DFT results

GaAl$_4$P$_2$Sb$_3$ in R3m, -0.75% equibiaxial strain in (10$\bar{1}$0) | DFT-PBEsol | strain energy per atom: 1.175 meV/atom | average in-plane normal stress (+ tensile, − compressive): -0.965 GPa
La$_2$FeScO$_6$ in P4/mmm | DFT-HSE06 (remark: doubtful) | largest on-site spin moment: 2.595 Bohr magnetons
rhombohedral antimony, +1% equibiaxial strain in (0001) | PBE+D3(BJ) | calculated VBM–CBM gap: 0.00 eV [measured: unstrained Sb (amorphous): band gap 0.1 eV]
Cs$_2$LiVO$_4$ in Cmc2$_1$ | DFT-r2SCAN | largest on-site spin moment: 0.000 Bohr magnetons
Sc$_2$CdS$_4$ thiospinel | DFT-PBE | volume per atom: 22.7 Å^3/atom
ScInN2 in R-3m, at 2 GPa | SevenNet-l3i5 (machine-learned potential) | volume per atom: 12.2 Å^3/atom
ScGa2AlO6 in R3 | SevenNet-0 (machine-learned potential) | volume per atom: 10.1 Å^3/atom
cubic potassium tantalate | MACE-MPA-0 (machine-learned potential) | enthalpy of formation: -2.82 eV per atom [measured: formation enthalpy -1408 kJ/mol (perovskite, powder, calorimetry)]